Simulation summary

At the DFT-r2SCAN level, a (010) slab of Pb4SSeTe2 (No. 12) (4.4 Å film) (remark: doubtful: it includes the strain energy of another functional's geometry) shows a specific surface energy of 0.22 J/m2.
According to DFT-r2SCAN, YZnSiN3 (No. 9) has an a of 10.10 Å, a unit-cell edge length b of 5.771 Å, a unit-cell edge length c of 5.086 Å, a theoretical density of 5.026 g/cm3, an average distance from each atom to its closest neighbor of 1.861 Å and a β (conventional cell) of 90.63 degrees.
According to DFT-r2SCAN, the (110) surface of zinc-blende AlAs (F-43m) (6.0 Å film) has an average distance from each atom to its closest neighbor of 2.436 Å, a film thickness t from the outermost nuclear positions of 4.436 Å and a shortest interatomic distance of 2.419 Å.
According to DFT-r2SCAN, a Cd substitutional on Ag in Cs2AgBiBr6 double perovskite (1 in 4) (remark: doubtful) has a net magnetic moment of the simulation cell (spin only) of 0.378 Bohr magnetons and a largest atomic spin magnetic moment of 0.045 Bohr magnetons.
At the DFT-PBEsol level, a (10-10) slab of Mg2SnS3 (No. 164) (6.6 Å film) shows a specific surface energy of 0.59 J/m2.
At the DFT-r2SCAN level, a neutral Ta vacancy in TaNb3C4 (Pm-3m) (32-atom cell, from the pure elements) (remark: doubtful: it includes the strain energy of another functional's geometry) shows an energy of formation of 4.45 eV.
At the rev-vdW-DF2 level, a (101) slab of ThCr2Si2-type BaRh2As2 (11.5 Å film) shows a specific surface energy of 0.97 J/m2.
According to PBE+rVV10L+U, a C substitutional on N (next to 3 Hf and 3 Ti) in HfZrTiN3 (No. 156) (1 in 12) has a DOS near EF (about ±0.4 eV) of 0.322 states/eV per atom.
At the PBE+U level, Zn3STe2 (P3m1) shows a theoretical largest eigenvalue gap in the neighborhood of the Fermi level of 0.655 eV and a theoretical HOMO-LUMO gap of 0.655 eV.
At the DFT-r2SCAN level, a (110) slab of NiRu (No. 123) (9.0 Å film) shows an average distance from each atom to its closest neighbor of 2.506 Å, a film thickness t from the outermost nuclear positions of 7.146 Å and a shortest interatomic distance of 2.478 Å.
According to DFT-PBEsol, a (10-10) slab of SiC (No. 194) (9.9 Å film) has a vacuum work function of 6.05 eV. In the lab, SiC (phase not stated) shows a work function of 3.5 eV (thermionic emission).
At the DFT-r2SCAN level, ordered Si0.875Ge0.125 (No. 215) shows a bulk modulus K of 94 GPa.
At the DFT-PBEsol level, a (101) slab of ZnIn2 (No. 140) (10.9 Å film) (remark: doubtful: it includes the strain energy of another functional's geometry) shows a specific surface energy of 0.66 J/m2.
At the DFT-PBE level, a (100) slab of PdAu (No. 129) (7.2 Å film) shows a DOS near EF (about ±0.2 eV) of 0.972 states/eV per atom.
According to PET-OMat-S (machine-learned potential), CoNiAg2Cu4 (No. 6) has an enthalpy of mixing ΔH_mix from the P3m1 end members CoAgCu2 and NiAgCu2 of 8.337 meV/atom.
According to DFT-HSE06, a neutral Te-on-Mo antisite defect (site 4 of 4) in ordered MoSe1.75Te0.25 (No. 156) (48-atom cell) (remark: doubtful: the step to a band edge, which was taken from another method's bands, may not hold here) has a theoretical HOMO-LUMO gap of 0.000 eV.
According to DFT-PBE, La4HfZr3O14 (No. 166) has an isotropic aggregate VP of 6.494 km s⁻¹, a polycrystalline transverse sound velocity of 3.625 km s⁻¹ and an elastic Debye temperature θD of 492.5 K.
According to DFT-PBEsol, a (100) slab of tetragonal SrTiO3 (8.2 Å film) has a valence band maximum below the vacuum level of 6.21 eV. Experimentally, SrTiO3 (cubic perovskite, Pm-3m) has an ionisation energy of 7.5 eV ((001) face, photoelectron spectroscopy).
At the optB88-vdW level, a sheet of W2Se3S (Cm) (2 layers) shows a harmonic average of the effective mass of holes over crystal directions of 1.102 m_e.
According to DFT-PBEsol, a (110) slab of zincblende MgSe (No. 216) (10.5 Å film) has a specific surface energy of 0.51 J/m2.
At the DFT (LDA) level, F substituting for O (site 3 of 3) in RuIr3O8 (Cmmm) (6.25% F) shows a DOS near EF (about ±0.4 eV) of 0.494 states/eV per atom.
At the AM05 level, a (001) slab of pyrite-type PdSb2 (6.5 Å film) (remark: doubtful) shows a DOS near EF (about ±0.2 eV) of 0.274 states/eV per atom.
At the DFT-PBE level, a (11-20) slab of WMo2 (No. 164) (9.0 Å film) shows an average distance from each atom to its closest neighbor of 2.673 Å, a film thickness t from the outermost nuclear positions of 6.579 Å and a shortest interatomic distance of 2.667 Å.
At the PW91 level, RuIrCu6Al8 (No. 65) shows a DOS near EF (about ±0.4 eV) of 0.297 states/eV per atom.